| formula | space group | observed | method | V/N [Å3/atom] |
|---|---|---|---|---|
| CoCuO₄V | Imma | - | r2SCAN+U+rVV10 | 10.5 |
| YGaMoO6 | P21/c | - | r²SCAN | 11.6 |
| BaPdAl2O5 | Ama2 | - | r²SCAN | 14.5 |
| AlN₅Si₃ | R3m | - | r²SCAN | 9.8 |
| La₃O₇Os | Cmcm | - | r²SCAN | 15.0 |
| Fe2Pd3Pt3 | R-3m | - | r²SCAN | 14.5 |
| H₄₈K₁₆LiMn₇V₈ | Fm-3m | - | r2SCAN+rVV10 | 11.9 |
| Ti2Ga2N | P-6m2 | - | r²SCAN | 14.1 |
| AgCu₃MnO₆Te | C2 | - | r2SCAN+U | 13.6 |
| BaFe6As4O20 | Pm | - | r2SCAN+U | 15.0 |
| Ba₂CuO₈PtY₂ | Pnma | volume = 13.83 Å³/atom (diffraction) | r2SCAN+U | 13.9 |
| Pd₂S | Pmma | - | r2SCAN+rVV10 | 16.3 |